| compound | symmetry | system | theory | remark | result | measured |
|---|---|---|---|---|---|---|
| RbAuBr4 | P21/c | F on Br's site, site 4e at 0.11 0.01 0.38 | r2SCAN+rVV10 with HSE06 band edges | - | (0/1+) CTL above the VBM 0.41 eV; (0/1+) CTL below the CBM 2.02 eV | - |
| monoclinic Ca3WO6 (tricalcium tungstate) | P2_1/c | La dopant on a Ca site, at (0.23, 0.06, 0.74) on a 4e lattice site | r2SCAN with HSE06 band edges | further charges may be stable | number of unpaired electrons in the +1 charge state 0.00; number of unpaired electrons in the 0 charge state 1 | - |
| hexagonal lanthanum(III) oxide | - | complex of a H interstitial and a native O interstitial | DFT-HSE06 | the host may rearrange around H_i–O_i(-3); H_i–O_i(-3) may not be converged | binding energy of the complex (energy cost of separating the pair) for H_i^1- + O_i^2- -> (H_i-O_i)^3- 0.22 eV | - |
| rhombohedral Lu3ScO6 | R-3 | O vacancy, 18f lattice site located at 0.03, 0.21, 0.4 | DFT-HSE06 | - | (1+/2+) CTL above the VBM 2.97 eV; (1+/2+) CTL below the CBM 2.98 eV; (0/1+) CTL above the VBM 3.98 eV; (0/1+) CTL below the CBM 1.97 eV; (1-/0) CTL above the VBM 5.78 eV; (1-/0) CTL below the CBM 0.17 eV | - |
| tetragonal BaZrO3 (BZO) | I4/mcm | (001)-oriented surface, outermost layer BaO, subsurface ZrO2, from the bulk band edges | DFT-HSE06 | - | VBM depth below vacuum 4.62 eV | - |
| monoclinic Bi2PdZrO6 | C2 | Zr-on-Pd antisite, at the allowed chemical potentials that minimize its formation energy | r2SCAN with HSE06 band edges | further charges may be stable | E_form (EF at midgap) 1.78 eV | - |
| monoclinic V2O3(SeO4)2 | C2/c | C dopant on an O site, Wyckoff position 8f (0.24, 0.15, 0.28), chemical potentials set by the host's decomposition products | r2SCAN with HSE06 band edges | further charges may be stable | E_form (EF at midgap) 2.67 eV | - |
| orthorhombic Sr2Al6O11 | Pnnm | Sr vacancy, 4g (0.04, 0.15, 0) | r2SCAN with HSE06 band edges | further charges may be stable | emission bandwidth at 300 K for electron capture by a center of charge -1 0.81 eV | - |
| cubic perovskite SrNbO3(100) | - | outermost layer a half layer of SrO, subsurface NbO2 | DFT-r2SCAN | - | tensile surface stress τ averaged over in-plane directions 0.9 N/m | - |
| rhombohedral Mg3TeO6 (magnesium orthotellurate) | R-3 | Cl dopant on an O site, 18f lattice site located at 0.03, 0.2, 0.4 | r2SCAN with HSE06 band edges | - | zero-phonon line for hole capture in charge state 0 4.18 eV; relaxation energy E_rel (hole capture, initial charge 0) 1.48 eV; average phonon energy for hole capture in charge state 0 67 meV; Huang–Rhys factor (lower bound) for hole capture in the 0 charge state 22.1; classical barrier ΔEb for non-radiative hole capture in the 0 charge state 1.23 eV; peak photon energy emitted if hole capture by the 0 charge state is radiative 2.70 eV | - |
| K2Te | Fm-3m | interstitial Te | r2SCAN+rVV10 with HSE06 band edges | further charges may be stable | (0/2+) CTL above the VBM 0.45 eV; (0/2+) CTL below the CBM 2.54 eV; (1-/0) CTL above the VBM 1.87 eV; (1-/0) CTL below the CBM 1.12 eV; (2-/1-) CTL above the VBM 2.24 eV; (2-/1-) CTL below the CBM 0.75 eV | - |
| Bi1.5In0.5Se3 | R-3m | random alloy | r2SCAN+rVV10 | - | average nearest-neighbor distance d(Bi–Se) 2.96 angstrom; average nearest-neighbor distance d(In–Se) 2.82 angstrom | - |
| tetragonal MnCoAl2(001) | P4/mmm | outermost layer 2 Al, subsurface MnCo and, on the other side, outermost layer MnCo, subsurface 2 Al | DFT-r2SCAN | - | mean surface excess energy per unit area 2.19 J/m²; mean direction-averaged surface stress (tensile positive) 1.2 N/m | - |
| orthorhombic InGaS3 | Cmc2_1 | Mg dopant on a Ga site | r2SCAN+rVV10 with HSE06 band edges | further charges may be stable | number of unpaired electrons in the +3 charge state 0.00; number of unpaired electrons in the +1 charge state 0.00; number of unpaired electrons in the 0 charge state 1; number of unpaired electrons in the -1 charge state 0.00 | - |
| monoclinic Sc6CN2 | C2/m | - | DFT-r2SCAN | - | minimum Sc–N interatomic distance 2.21 angstrom; minimum Sc–C interatomic distance 2.25 angstrom | - |
| monoclinic Rb3Tl2I5 | C2/m | small hole polaron | r2SCAN+rVV10 | - | trapping energy E_trap 0.43 eV; energy level above the valence band maximum 1.10 eV; energy cost of the lattice distortion 0.67 eV; hopping energy barrier E_hop 0.17 eV | - |
| rhombohedral Na2OsCl6 | R-3 | - | DFT-HSE06 | - | computed Eg (monolayer) 1.72 eV | - |
| Ge (germanium) | - | substitutional Zn atom | DFT-HSE06 | - | total magnetisation (charge state -2) 0 μ_B | - |
| C15H15NSe2 | P-1 | P on N's site, in equilibrium with the phases into which the crystal would decompose | r2SCAN+rVV10 with HSE06 band edges | - | E_form (EF at midgap) 2.42 eV | - |
| orthorhombic Y3TaO7(001) | Cmcm | outermost layer Y2O3, subsurface 2 O and, on the other side, outermost layer 2 O, subsurface YTa | DFT-r2SCAN | - | mean surface excess energy per unit area 1.43 J/m²; occupied surface-state energy relative to the VBM 0.63 eV; lowest empty surface level below the bottom of the conduction band 0.31 eV; mean direction-averaged surface stress (tensile positive) 0.7 N/m | - |
| monoclinic GaSe (gallium(II) selenide) | C2/m | Sb dopant on a Se site, Wyckoff position 4i (0.34, 0, 0.32) | r2SCAN+rVV10 with HSE06 band edges | further charges may be stable | emission bandwidth at 300 K for electron capture by a center of charge 0 0.30 eV | - |
| Zn2Fe(PO4)2·4H2O | P21/c | (10-1) surface, ending in H over half a plane of H and H | r2SCAN+U | - | atom-projected moment m of the Fe atoms closest to the surface 3.50 μ_B | - |
| monoclinic Cu2HgSiSe3S(010) | Cm | outermost layer Cu, subsurface Se, from the bulk band edges | DFT-r2SCAN | - | VBM depth below vacuum 5.39 eV | - |
| chernovite (yttrium orthoarsenate) | - | native As interstitial | r2SCAN with HSE06 band edges | - | (3-/1-) CTL above the VBM 5.17 eV; (3-/1-) CTL below the CBM 0.94 eV | - |
| tetragonal MgMnGa4Se8(110) | P-4 | outermost layer a half layer of Ga2Se4, subsurface MgMnGa2Se4, from the bulk band edges | r2SCAN+rVV10 | - | VBM depth below vacuum 6.68 eV | - |
| monoclinic K2AgAs3Se6 | P2_1/c | - | r2SCAN+rVV10 | - | V/N 27.8 Å³ per atom | volume 27.89 Å³/atom (diffraction) |
| tetragonal CeYO2I2 | P4mm | - | r2SCAN+rVV10 | - | layer-to-layer distance in the crystal 9.19 angstrom; minimum interatomic separation between neighbouring layers 4.25 angstrom | - |
| monoclinic Ca2NiRuO6(001) | C2/m | outermost layer a half layer of Ni, subsurface O, from the bulk band edges | DFT-HSE06 | - | conduction band minimum below the vacuum level 4.23 eV | - |
| B-tantalum(V) oxide | - | Cr dopant on a Ta site | DFT-HSE06 | - | (0/1+) CTL above the VBM 1.02 eV; (0/1+) CTL below the CBM 3.68 eV; (1-/0) CTL above the VBM 1.59 eV; (1-/0) CTL below the CBM 3.11 eV; (2-/1-) CTL above the VBM 1.93 eV; (2-/1-) CTL below the CBM 2.77 eV | - |
| Mo0.5Co1.5B | I4/mcm | random alloy | DFT-r2SCAN | - | formation energy -0.12 eV/atom | - |
| tetragonal YbRh2Si2 (YRS) | I4/mmm | (101)-oriented surface, outermost layer a half layer of Yb, subsurface Rh | DFT-r2SCAN | - | γ_surf 1.96 J/m² | - |
| MnOF2 | P21/c | (100) surface, ending in O over O, from the bulk band edges | DFT-r2SCAN | - | VBM depth below vacuum 6.52 eV | - |